DFT results

crystal & space group & system & functional & remark & result & measured \\
\hline
B2 Ba1 Be1 O5 & No. 4 & - & r2SCAN meta-GGA & - & ρ$_{calc}$ 4.02 g cm⁻³; decomposition energy ΔE$_d$ (compound minus competing phases) 94 meV per atom; atomization energy per atom 6.44 eV/atom & - \\
Li2 O5 Si1 Ti1 & No. 129 & - & r2SCAN+D4 & - & magnetic moment 0.00 Bohr magnetons per atom & - \\
CaSm3C & Pm-3m & - & r2SCAN meta-GGA & 4f moments left out & magnetic moment 0.20 Bohr magnetons per atom & - \\
Br4 In1 O1 Ta1 & No. 75 & - & r2SCAN meta-GGA & - & theoretical minimum direct energy gap 1.98 eV & - \\
Fe1 O2 Tl1 & No. 122 & - & r2SCAN meta-GGA & - & ρ$_{calc}$ 7.40 g cm⁻³; atomization energy per atom 4.43 eV/atom & - \\
ScSiTe3 & R-3 & - & HSE06+D3 & - & theoretical VBM–CBM gap 1.11 eV & - \\
BaHgAsF & P4/nmm & - & r2SCAN meta-GGA & - & ρ$_{calc}$ 7.65 g cm⁻³; decomposition energy ΔE$_d$ (compound minus competing phases) 26 meV per atom; atomization energy per atom 3.48 eV/atom; DOS at E$_F$ 0.07 per eV per atom & - \\
Fe1 O6 Ra2 Ru1 & No. 160 & - & r2SCAN+U & - & ρ$_{calc}$ 8.65 g cm⁻³; decomposition energy ΔE$_d$ (compound minus competing phases) 40 meV per atom & - \\
Li5 N1 O1 & No. 160 & - & HSE06 hybrid DFT & - & theoretical VBM–CBM gap 3.78 eV & - \\
Ni2 Sb1 Sc2 & No. 127 & - & r2SCAN meta-GGA & - & ρ$_{calc}$ 6.50 g cm⁻³; decomposition energy ΔE$_d$ (compound minus competing phases) 149 meV per atom; atomization energy per atom 4.61 eV/atom; DOS at E$_F$ 0.77 per eV per atom & - \\
Rh1 Sr2 & No. 140 & - & r2SCAN meta-GGA & - & volume 30.9 A^3/atom & - \\
Fe1 H1 O2 & No. 14 & - & r2SCAN+U & - & volume 8.1 A^3/atom & Fe1 H1 O2 (Cmc21): volume = 9.31 Å³/atom (diffraction) \\
Ba2CaUO6 & P21/c & - & r2SCAN meta-GGA & - & formation enthalpy -3.39 eV/atom & Ba2CaUO6 (perovskite type): formation enthalpy = -3295.8 kJ/mol (298.15 K, solution calorimetry) \\
Pa2InC & P63/mmc & - & r2SCAN meta-GGA & the magnetic order is undecided & magnetic moment 0.15 Bohr magnetons per atom & - \\
PbO2 & Pnma & - & DFT (PBE) & - & magnetic moment 0.00 Bohr magnetons per atom & - \\
α-CsHF$_2$ & No. 140 & - & r2SCAN meta-GGA & - & ρ$_{calc}$ 3.90 g cm⁻³; decomposition energy ΔE$_d$ (compound minus competing phases) -46 meV per atom; atomization energy per atom 3.61 eV/atom & density = 3.86 g/cm³ (tetragonal, 298 K) \\
Cl4 Cu2 Zn1 & No. 31 & - & HSE06 hybrid DFT & - & theoretical VBM–CBM gap 3.20 eV & - \\
La1 Nb1 O6 Sr1 V1 & No. 7 & - & HSE06 hybrid DFT & - & magnetic moment 0.00 Bohr magnetons per atom & - \\
Na5 O12 U3 & No. 148 & NM calculation & r2SCAN meta-GGA & - & volume 14.3 A^3/atom & - \\
RbNi2Sb2 & I4/mmm & - & the learned potential PET-OMATPES, at its own relaxed structure and not DFT's & - & V$_0$ (MLIP-relaxed structure) 24.15 A^3/atom; ML-potential energy of formation for structures optimised with the same potential -0.265 eV/atom; MLIP energy above competing phases (MLIP-relaxed structures) 84 meV per atom & - \\
Ca1 Fe1 I1 O6 & No. 149 & - & r2SCAN meta-GGA & - & theoretical minimum direct energy gap 1.68 eV & - \\
F7 Mo2 & No. 63 & - & r2SCAN+U & - & volume 14.5 A^3/atom & - \\
Nb3 Sn2 Ta3 & No. 148 & - & DFT (PBE) & - & volume 18.8 A^3/atom & - \\
In1 K1 Mg1 Sb2 & No. 119 & - & DD-r2SCANH with spin-orbit coupling & - & DD-r²SCANH direct–fundamental gap difference E$_g$,dir − E$_g$ 0.04 eV & - \\